Simulation summary

At the r2SCAN level, tetragonal AgCuAl2S4 (No. 121) shows a cell volume per atom of 19.7 A^3/atom.
According to r2SCAN, hexagonal YSi2 has a cell volume per atom of 19.1 A^3/atom. Experimentally, it has a volume of 17.53 Å³/atom (diffraction).
According to SevenNet-l3i5 (machine-learned potential), Nb6CP2 (C2/m) has a cell volume per atom of 15.5 A^3/atom.
At the TM level, orthorhombic Hf2ZrCrN4 (No. 47) shows a cell volume per atom of 11.0 A^3/atom.
According to PBEsol, triclinic Y3Sc3SiSe3S2 (No. 1) has a cell volume per atom of 20.7 A^3/atom.
At the PET-OMAD-S (machine-learned potential) level, orthorhombic W2Mo (No. 63) shows a cell volume per atom of 15.6 A^3/atom.
At the r2SCAN level, PdAu12In6 (R-3) shows a cell volume per atom of 19.3 A^3/atom.
At the r2SCAN level, rhombohedral SrAl (No. 166) shows a cell volume per atom of 37.2 A^3/atom.
At the PET-OMat-S (machine-learned potential) level, NdAuSb2 (P4/nmm) shows a cell volume per atom of 25.6 A^3/atom.
According to r2SCAN, Zr2RuPtGe2 (Pmc21) has a cell volume per atom of 16.9 A^3/atom.
At the PBEsol level, monoclinic MnZnF4 (No. 14) (remark: not the ground state) shows a cell volume per atom of 12.3 A^3/atom.
According to PET-OMat-S+D3(BJ) (machine-learned potential), monoclinic Mg2Ge2SbAs3 (No. 5) has a cell volume per atom of 26.1 A^3/atom.